r2SCAN+SOC gives PbGe7 (P3m1) a density of states within about 0.2 eV of the Fermi energy of 0.119 states/eV per atom.
DFT-LDA predicts that hexagonal TaNbN₂ (No. 187) (under biaxial strain of +2% in the (0001) plane) has a density of states within about 0.2 eV of the Fermi energy of 0.217 states/eV per atom and an average vF of 4.629 10⁵ m/s.
GGA-PBEsol predicts that trigonal HfTa₃C₂N₂ (No. 156) has a density of states within about 0.2 eV of the Fermi energy of 0.449 states/eV per atom.
GGA-PBE gives cubic perovskite SrRuO₃ a density of states within about 0.2 eV of the Fermi energy of 0.409 states/eV per atom, a spin polarisation of the electronic states near the Fermi level of -9.13 % and a maximum spin magnetic moment on a single atom of 1.109 Bohr magnetons. As measured, SrRuO3 (perovskite, Pnma) has an ordered moment of 1.4 μB (for Ru, neutron diffraction).
r²SCAN gives Zr4WSi5 (R-3m) (remark: doubtful) a density of states within about 0.2 eV of the Fermi energy of 0.271 states/eV per atom.
r²SCAN gives tetragonal ZrS (No. 129) (under biaxial strain of +2% in the (100) plane) a density of states within about 0.2 eV of the Fermi energy of 0.622 states/eV per atom, an average vF of 4.843 10⁵ m/s, an elastic strain energy of 5.403 meV/atom and an average of the two in-plane principal stresses (tension taken as positive) of 2.393 GPa.
DFT-LDA predicts that orthorhombic FeNiB₂ (No. 38) (biaxially strained by +1% in the (001) plane, cell otherwise fixed) has a density of states within about 0.2 eV of the Fermi energy of 0.438 states/eV per atom, an average vF of 3.154 10⁵ m/s, a spin polarisation of the electronic states near the Fermi level of 6.92 % and a maximum spin magnetic moment on a single atom of 1.131 Bohr magnetons.
GFN1-xTB (tight binding) gives orthorhombic Ge₂SiC (No. 25) (6 GPa) a density of states within about 0.2 eV of the Fermi energy of 0.294 states/eV per atom.
optB88-vdW predicts that trigonal CoGe₂ (No. 164) (4 GPa) has a density of states within about 0.2 eV of the Fermi energy of 0.621 states/eV per atom and an average vF of 3.927 10⁵ m/s.
DFT-LDA predicts that bcc Ni has a density of states within about 0.2 eV of the Fermi energy of 1.810 states/eV per atom, an average vF of 2.736 10⁵ m/s, a spin polarisation of the electronic states near the Fermi level of -25.72 % and a maximum spin magnetic moment on a single atom of 0.335 Bohr magnetons. Experimentally, Ni (Fm-3m) has an ordered moment of 0.62 μB (for Ni, neutron scattering).
revPBE predicts that orthorhombic MgCu₃O₄ (No. 38) (using the MgSn₃O₄ cell parameters) has a density of states within about 0.2 eV of the Fermi energy of 0.318 states/eV per atom.
GGA-PBE gives tetragonal Li₂SrGa₂ (No. 139) (under biaxial strain of +1% in the (001) plane) a density of states within about 0.2 eV of the Fermi energy of 0.310 states/eV per atom, an elastic strain energy of 0.808 meV/atom and an average of the two in-plane principal stresses (tension taken as positive) of 0.594 GPa.
optB86b-vdW gives ScPb2PS6 (Fm-3m) a density of states within about 0.2 eV of the Fermi energy of 0.453 states/eV per atom.
r²SCAN gives tetragonal PbTi₂SnS₆ (No. 123) (remark: doubtful) a density of states within about 0.2 eV of the Fermi energy of 0.188 states/eV per atom.
RPBE gives orthorhombic Ru₃NiCuAl₃ (No. 38) (under biaxial strain of +1% in the (001) plane) a density of states within about 0.2 eV of the Fermi energy of 0.952 states/eV per atom.
WC predicts that cubic BiSb (No. 225) (remark: doubtful) has a density of states within about 0.2 eV of the Fermi energy of 0.239 states/eV per atom and an average vF of 6.668 10⁵ m/s.
GGA-PBE predicts that W2IrAg (Pmm2) (at 3 GPa) has a density of states within about 0.2 eV of the Fermi energy of 0.665 states/eV per atom and an average vF of 3.875 10⁵ m/s.
GGA-PBEsol predicts that tetragonal FePt₂ (No. 139) (using the FeNi₂ cell parameters) has a density of states within about 0.2 eV of the Fermi energy of 1.034 states/eV per atom, an average vF of 4.331 10⁵ m/s, a spin polarisation of the electronic states near the Fermi level of 23.25 % and a maximum spin magnetic moment on a single atom of 2.027 Bohr magnetons.
DFT-LDA gives trigonal CSi₂ (No. 164) a density of states within about 0.2 eV of the Fermi energy of 0.218 states/eV per atom.
DFT-LDA gives orthorhombic Fe₂PtPd (No. 47) a density of states within about 0.2 eV of the Fermi energy of 0.703 states/eV per atom, an average vF of 4.112 10⁵ m/s, a spin polarisation of the electronic states near the Fermi level of -30.14 % and a maximum spin magnetic moment on a single atom of 2.701 Bohr magnetons.
DFT-LDA gives hexagonal Ni₆BSi₂ (No. 189) (under biaxial strain of -0.8% in the (10-10) plane) a density of states within about 0.2 eV of the Fermi energy of 0.428 states/eV per atom, an elastic strain energy of 1.377 meV/atom and an average of the two in-plane principal stresses (tension taken as positive) of -2.846 GPa.
rVV10 predicts that rhombohedral Sn₃Ge₂ (No. 166) (using the Pb₃Ge₂ cell parameters) has a density of states within about 0.2 eV of the Fermi energy of 0.559 states/eV per atom.
GGA-PBE predicts that ReFe2Si (Fm-3m) has a density of states within about 0.2 eV of the Fermi energy of 0.697 states/eV per atom, an average vF of 3.008 10⁵ m/s, a spin polarisation of the electronic states near the Fermi level of 66.36 % and a maximum spin magnetic moment on a single atom of 1.250 Bohr magnetons.
GGA-PBEsol predicts that tetragonal In₂CuSn (No. 123) has a density of states within about 0.2 eV of the Fermi energy of 0.439 states/eV per atom and an average vF of 8.063 10⁵ m/s.